With HSE06+D3(BJ), we obtain for ClScSe (P6<sub>3</sub>mc, no. 186) a computed E<sub>g</sub> of 2.90 eV.
Calculations on CaMo<sub>2</sub>O<sub>8</sub>Pb (I-4, no. 82) with HSE06@PBE yield a computed E<sub>g</sub> of 3.94 eV.
With r2SCAN meta-GGA, we obtain for AlAuPd<sub>2</sub> (P4/mmm, no. 123) an intrinsic resistivity at 300 K of 6.1 μΩ-cm.
When CdS (F-43m) is measured, the highest zone-centre phonon is 246 cm⁻¹ (film, 4.1 nm, 100 K, in situ resonant Raman). Calculations on wurtzite CdS (P63mc) with DFT (PBEsol) (remark: without LO-TO splitting) yield a highest phonon wavenumber at q = 0 (without LO–TO splitting) of 296 cm^-1.
Calculations on CsKH2I4 (I422) (at 1 GPa) with HSE06 hybrid DFT yield a lowest optical phonon frequency at Γ (imaginary shown as negative) of 18.77 cm^-1.
With DFT (PBEsol), we obtain for C<sub>2</sub>Mo<sub>2</sub>NbTa (P3m1, no. 156) a (ρλ)_ab of 11.97 10⁻¹⁶ Ω m², a ρλ along the c-axis of 10.45 10⁻¹⁶ Ω m², a ν (Hill average) of 0.258, a longitudinal sound velocity v<sub>l</sub> (polycrystalline) of 6.732 km s⁻¹, an isotropic aggregate V<sub>S</sub> of 3.843 km s⁻¹ and a Debye temperature from elastic wave velocities of 541.4 K.
With DFT (PBEsol), we obtain for InLaSe<sub>2</sub> (R-3m, no. 166) a mass density of 5.643 g cm⁻³, a mean distance to the closest neighbouring atom of 3.057 Å, a cell length a of 4.310 Å, a lattice constant c of 22.59 Å and an average nearest-neighbor distance at the 6-coordinate La site of 2.988 Å.
With GAM, we obtain for C<sub>4</sub>Hf<sub>3</sub>V (Pm-3m, no. 221) a density of states N(E) averaged over approximately E<sub>F</sub> ± 0.2 eV of 0.347 states/eV per atom, a Hill-averaged shear modulus G<sub>H</sub> of 170.3 GPa, a polycrystalline Young's modulus (Hill) of 411.2 GPa, a C11 of 493.2 GPa, a C12 of 104.8 GPa and a C44 of 156.0 GPa.